Compound	Symmetry	Theory	Remark	Result	expt.
Mo3 Nb1 P4 Sr2	P42/mcm, #132	DFT-PBE	-	volume 20.1 Å³ per atom	-
Br5 In3 Sn1	P-1, #2	r2SCAN+rVV10	-	energy of formation -0.74 eV per atom	-
ScPt3B	P4mm	DFT-r2SCAN	-	density 14.18 g/cm³; cohesive energy 6.33 eV/atom; states at Fermi level 0.222 per eV per atom	-
Na1 Nd1 O6 Ti2	P21/m, #11	DFT-r2SCAN	-	density 5.25 g/cm³	-
F2 Hg3 O2	I213, #199	r2SCAN+rVV10	-	energy of formation -0.90 eV per atom	-
chalcopyrite copper gallium telluride	I-42d, #122	HSE06+D3	-	net moment 0.00 μB per atom	-
β-manganese dioxide	-	DFT-r2SCAN	-	energy of formation -2.01 eV per atom	formation enthalpy = -520 kJ/mol (298 K, Kubaschewski thermochemical tables)
barium carbonate	R3m, #160	DFT-r2SCAN	-	density 4.38 g/cm³; cohesive energy 6.06 eV/atom	BaCO3 (Pnma): density = 4.3 g/cm³ (synthetic)
Ga18In18N36 layer (400 nm, 1×10^17 cm^-3 doping) with Li–O defect pairs	-	VASP (PBE+U)	-	level above the valence edge 0.6798 eV; log10 of the SRH lifetime -9.39 s; open-circuit voltage 1.12 V	-
C40 tantalum disilicide	-	DFT-r2SCAN	-	density 9.11 g/cm³; energy above competing phases -104 meV/atom; cohesive energy 6.22 eV/atom; states at Fermi level 0.31 per eV per atom	density = 9140 kg/m³ (C40)
Tl7Sm6InSe14	R-3	DFT-HSE06	4f levels left out	theoretical band gap 1.03 eV	-
Al4 Ga1 Ge3 Te4	Pmn21, #31	r2SCAN+rVV10	-	net moment 0.00 μB per atom	-
threefold vacancy beside Ti and Mg in HfO2 at Δμ(O) = −3 eV	-	our DFT code (r2SCAN, Freysoldt)	-	depth of the first electron 1.47 eV; relaxation energy of the first electron 0.958 eV; correlation energy U 0.739 eV; binding energy 2.30 eV	-
HoThAl4	Immm	DFT-r2SCAN	-	energy of formation -0.48 eV per atom	-
Ba2 Pd6 Sb1 (100) surface	C2/m, #12	DFT-r2SCAN	perhaps lowered by a distortion	surface energy 0.76 J/m²	-
Ac1 Pt2 Si2 (100) surface	I4/mmm, #139	DFT-r2SCAN	-	surface energy 1.30 J/m²	-